{"formula": "TaPb₂ScO₆", "sg": "Amm2, #38", "xc": "HSE06", "calculated band gap [eV]": 3.89}
{"formula": "CeLaH₆", "sg": "R3̄m, #166", "xc": "GGA-PBE", "formation energy [eV/atom]": -0.52}
{"formula": "TiZrBa₂O₆", "sg": "P4/mmm, #123", "case": "uniaxially strained by +0.8% along [110]", "xc": "rigid-ion Morse (force field)", "energy relative to the unstrained cell [meV/atom]": 0.671, "uniaxial stress, positive in tension [GPa]": 1.938}
{"formula": "fcc Cu", "xc": "r²SCAN", "volume [Å³/atom]": 11.5, "lab value": "volume 11.81 Å³/atom (diffraction)"}